HSE06 run on AgIn3P2Te2 (P-4m2), Ge at the P position (GeP), 1-in-8 replacement finished: energy of substitution = 1.31 eV
r2SCAN run on C2SiSn5 (Pm) finished: average Sn nearest-neighbor distance = 2.388 angstrom
PBEsol run on HfS4Ti (P2_1) finished: ΔH_f = -1.38 eV per atom
PBEsol run on B2Ir3Tb (P6/mmm), Ga at the B position (GaB), 1-in-12 replacement finished: density of states within about 0.4 eV of the Fermi energy = 1.276 states/eV per atom, spin polarization ratio near the Fermi energy = -71.18 %, total spin moment per cell = 36.21 μB, largest local spin magnetic moment μ_spin = 5.915 μB
HSE06 run on Hf2S4Se2Zr, atomically thin sheet (remark: doubtful) finished: ionization potential (IP) = 6.56 eV
MACE-MPA-0 (machine-learned potential) run on YFe4Sn6 (I-42m) finished: ΔH_f = -0.15 eV per atom
PBEsol run on chalcopyrite copper gallium telluride (I-42d), Cl at the Te position (ClTe), 1-in-16 replacement finished: energy of substitution = 0.59 eV
PBEsol run on kesterite CZTSe (I-4), P at the Sn position (PSn), 1-in-4 replacement finished: energy of substitution = 1.60 eV
r2SCAN run on rhombohedral barium bismuthate, As at the O position (AsO), 1-in-18 replacement (remark: doubtful: the cells may differ in a second way, such as a distortion that only some of them made, so their differences needn't come from the stated change) finished: mean distance between the dopant and its 2 nearest neighbours = 1.750 angstrom, relative change in mean atomic volume = 13.28 %
HSE06 run on magnesium gallium selenide (P-42m) finished: calculated band gap = 2.25 eV; vs measured: MgGa2Se4 (defect chalcopyrite-like, tetragonal, I-4): band gap = 2.96 eV (powder, 300 K, UV-Vis-NIR diffuse reflectance)
r2SCAN run on CdSeTe7Zn7 (Pm), neutral H at an interstitial site (H(i)), 32-atom supercell, referenced to the pure elements (remark: doubtful) finished: formation enthalpy = 2.26 eV
PBEsol run on YCuBC (P4/nmm), Co substituting for Cu, 1 in 8 finished: energy of substitution = -0.46 eV
r²SCAN+SOC run on UAs (Pm-3m), (110) surface, 9.8 Å film (remark: doubtful: it includes the strain energy of another functional's geometry) finished: surface energy γ = 0.91 J/m²
HSE06+D3 run on cadmium iodide (P-3m1), atomically thin sheet, N = 2 layers finished: electron affinity χ = 3.62 eV
GAM run on anti-ReO3 copper(I) nitride, Sn at the Cu position (SnCu), 1-in-24 replacement (remark: doubtful) finished: energy of substitution = 0.57 eV
optB86b-vdW run on K3NaO2 (P-3m1) (remark: doubtful) finished: harmonic mean of the directional hole effective masses = 4.870 m0
SevenNet-l3i5 (machine-learned potential) run on FeNi6Zn (P4/mmm), neutral vacancy on the Ni sublattice (VNi) (next to 2 Fe, 8 Ni and 2 Zn), 32-atom supercell, referenced to the pure elements finished: formation enthalpy = 1.22 eV
r2SCAN run on Al2Nb3 (P4/mbm) finished: calculated band gap = 0.00 eV
AM05 run on Pb4S3Sn2Te3 (P3m1), Ga at the Sn position (GaSn) (next to 3 S and 3 Te), 1-in-6 replacement (remark: doubtful) finished: total spin moment per cell = 0.011 μB, largest local spin magnetic moment μ_spin = 0.001 μB
AM05 run on Co3Si (P63/mmc), Ag substituting for Si, 1 in 6 finished: spin polarization ratio near the Fermi energy = -57.06 %, total spin moment per cell = 20.54 μB, largest local spin magnetic moment μ_spin = 1.247 μB
HSE06 run on monoclinic Pt3Si(110) surface, slab thickness = 9.1 Å finished: workfunction = 5.43 eV
PBEsol run on Ruddlesden-Popper Sr2TiO4 (I4/mmm), (001) surface, 18.8 Å film finished: average nearest-neighbor distance ⟨d_NN⟩ = 2.114 angstrom, slab thickness d between the centres of the outermost atoms = 16.47 angstrom, separation of the closest pair of atoms = 1.938 angstrom
HSE06 run on Ti2CuAl3 (P63/mmc), (10-10) surface, 8.9 Å film (remark: doubtful: it includes the strain energy of another functional's geometry) finished: surface energy γ = 1.78 J/m²
RS-DDH run on Mg3O4Zn (Imm2), neutral vacancy on the O sublattice (VO) (site 1 of 3), 32 atoms per supercell finished: calculated maximum bandgap in the neighbourhood of the Fermi energy = 4.141 eV, calculated electronic gap between occupied and empty levels = 4.141 eV